Calculations on YAuZn4 (F-43m) with DFT-LDA yield a density of states within about 0.2 eV of the Fermi level of 0.576 states/eV per atom. Calculations on MgHf<sub>2</sub>Ni<sub>4</sub>Al (P-31m) with GGA-PBEsol yield a volume of 14.4 Å³ per atom. With r²SCAN, we obtain for alpha-bismuth oxide (P2<sub>1</sub>/c) ((001) plane strained biaxially by +1.5%) a volume of 17.0 Å³ per atom. As measured, unstrained Bi2O3 (P21/c) has a volume of 16.51 Å³/atom (diffraction). Calculations on Mg<sub>2</sub>Sn<sub>5</sub>S<sub>5</sub>Se<sub>2</sub> (R3m) ((10-10) plane strained biaxially by -1.6%) with DFT-LDA yield a density of states within about 0.4 eV of the Fermi level of 0.064 states/eV per atom. With HSE, we obtain for Ag<sub>5</sub>PdAl<sub>9</sub> (R3) (+3.6% (10-10) biaxial strain, out-of-plane dimension fixed) a theoretical band gap of 0.00 eV. Calculations on ScTe<sub>2</sub> (Immm) (+0.5% [010] uniaxial strain) with GGA-PBEsol yield a density of states within about 0.2 eV of the Fermi level of 0.359 states/eV per atom and a uniaxial stress, positive in tension of 0.655 GPa. With PET-OMat-S (machine-learned potential), we obtain for Ca2Sb3AsP2 (P1) a shear modulus (Hill average) of 17.84 GPa, a Young's modulus (Hill average) of 46.26 GPa, a Poisson's ratio (Hill average) of 0.296, a longitudinal speed of sound in a polycrystal of 3.711 km/s, a transverse speed of sound in a polycrystal of 1.996 km/s and an elastic Debye temperature of 221.2 K. With GGA-PBEsol, we obtain for Ga<sub>4</sub>TeSe<sub>5</sub> (C2) a shear modulus (Hill average) of 14.36 GPa, a Young's modulus (Hill average) of 40.24 GPa, a Poisson's ratio (Hill average) of 0.402, a longitudinal speed of sound in a polycrystal of 3.821 km/s, a transverse speed of sound in a polycrystal of 1.550 km/s and an elastic Debye temperature of 185.7 K. Calculations on ScFeC<sub>2</sub> (Amm2) (+1.6% (001) biaxial strain, out-of-plane dimension fixed) with r²SCAN yield a density of states within about 0.2 eV of the Fermi level of 0.482 states/eV per atom, a mean Fermi velocity of 2.641 10⁵ m/s, a spin polarisation near the Fermi level of -55.63 % and a largest spin moment on one atom of 1.793 μB. With GGA-PBEsol, we obtain for Rb<sub>2</sub>CoF<sub>4</sub> (I4/mmm) (spin-unpolarized) a lattice constant a of 4.049 Å, a lattice constant c of 13.42 Å, a density of 4.618 g/cm³ and a mean distance to the nearest neighbour of 2.205 Å. In the lab, Rb2CoF4 (K2NiF4 type, I4/mmm) shows a = 4.135, c = 13.67 Å. With MACE-MPA-0 (machine-learned potential), we obtain for V<sub>2</sub>CoGa (Immm) (remark: doubtful: it relaxed to a cell whose proportions differ from the given one's by over 8%) a lowest optical phonon at the zone centre (negative if imaginary) of 143.3 cm⁻¹. Calculations on PbBi<sub>2</sub>ZrO<sub>6</sub> (R3) with GGA-PBEsol yield a volume of 15.6 Å³ per atom. Calculations on Ba₄AsBr₅ (Immm) with HSE yield a theoretical smallest direct gap of 2.283 eV. With mTASK, we obtain for C<sub>24</sub>H<sub>20</sub>ClNO<sub>2</sub>Te<sub>2</sub> (P-1) a theoretical band gap of 1.12 eV. With HSE, we obtain for NaTaF<sub>6</sub> (sodium hexafluorotantalate) (P4<sub>2</sub>/mcm) (+6.75% [001]/[110] shear strain) (remark: doubtful) a mean electron effective mass of 6.77 electron masses. With GGA-PBEsol, we obtain for CdZn5S6 (R3) (+3% uniaxial strain along [11-20]) a mean electron effective mass of 0.16 electron masses. With r²SCAN, we obtain for Ag<sub>3</sub>LaAs<sub>2</sub> (P-3m1) a volume of 21.0 Å³ per atom. With HSE, we obtain for NiIn<sub>5</sub> (I4/mcm) (remark: doubtful: it includes the strain energy of another functional's geometry) a formation energy of -0.06 eV per atom. Calculations on PdNi<sub>3</sub> (I4/mmm) with HSE yield a net magnetic moment of 0.77 μB per atom. Experiment gives Ni0.75Pd0.25 (alloy, Fm-3m) a saturation moment per atom of 0.59 μB. With GGA-PBEsol, we obtain for Ti<sub>6</sub>Ga<sub>2</sub>C (I4/mmm) (keeping the V<sub>6</sub>Ga<sub>2</sub>C lattice) a mean distance to the nearest neighbour of 2.132 Å and a mean distance from the Ti site to its first shell of neighbours of 1.983 Å. With HSE, we obtain for cubic SrMoO3 (Pm-3m) a formation energy of -2.35 eV per atom. In experiments on it, the formation enthalpy is -1280 kJ/mol, or -2.653 eV/atom. Calculations on Pt<sub>2</sub>Cu<sub>3</sub>Ga<sub>2</sub> (R3m) (keeping the Pt<sub>2</sub>Cu<sub>3</sub>Al<sub>2</sub> lattice) with SOGGA11 yield a density of states within about 0.2 eV of the Fermi level of 0.402 states/eV per atom. Calculations on HfOI2 (R3m) (at 1.5 GPa) with vdW-DF-cx yield a volume of 22.8 Å³ per atom. Calculations on Cu<sub>5</sub>AgP (P4/mmm) (+4.5% [110]/[001] shear strain) with r²SCAN yield a density of states within about 0.2 eV of the Fermi level of 0.316 states/eV per atom, an energy relative to the unstrained cell of 2.727 meV/atom and a shear stress of 1.582 GPa. With r²SCAN, we obtain for NbW<sub>2</sub>Mo<sub>8</sub> (C2/m) ((010) plane strained biaxially by -0.8%) a volume of 15.7 Å³ per atom. Calculations on B2 CoGa (Pm-3m) (at 5 GPa) with WC yield a theoretical band gap of 0.00 eV. With r²SCAN, we obtain for KLiHgAs (R3m) a density of states within about 0.2 eV of the Fermi level of 0.620 states/eV per atom and a mean Fermi velocity of 2.970 10⁵ m/s. Calculations on Zn<sub>4</sub>S<sub>2</sub>SeTe (P3m1) with GGA-PBEsol yield a formation energy of -0.62 eV per atom. Calculations on Ta2Co3Si (P63/mmc) with r²SCAN yield a formation energy of -0.41 eV per atom. With HSE, we obtain for W3MoS8 (Imm2) (at 2 GPa) a theoretical smallest direct gap of 2.088 eV. As measured, Mo0.25W0.75S2 (alloy, P63/mmc) has a band gap of 2.27 eV (1 layer, 300 K, scanning tunnelling spectroscopy). Calculations on Bi<sub>2</sub>Si<sub>3</sub>O<sub>9</sub> (P6<sub>3</sub>/m) ([1-100] axis strained by +2.4%, remaining dimensions unchanged) with M11 yield a theoretical smallest direct gap of 10.70 eV. Calculations on Ga5C3N (P63mc) with r²SCAN yield a volume of 12.2 Å³ per atom.